* rubidium lithium zinc oxide (RbLiZnO2) in P3m1, same cell size and shape as KLiZnO2: B1WC calculated smallest direct gap 3.471 eV
* ordered Sc0.625In0.375N in R-3m: HSE06 hybrid DFT calculated smallest direct gap 3.017 eV, directionally averaged hole effective mass (harmonic mean) 0.405 m_e
* cubic AlN in F-43m, under an applied pressure of 1.5 GPa: DFT-LDA calculated smallest direct gap 4.378 eV [experiment: AlN (F-43m): smallest direct gap = 5.93 eV (film, spectroscopic ellipsometry)]
* CdCN2 in I-42d: revM11 calculated smallest direct gap 9.153 eV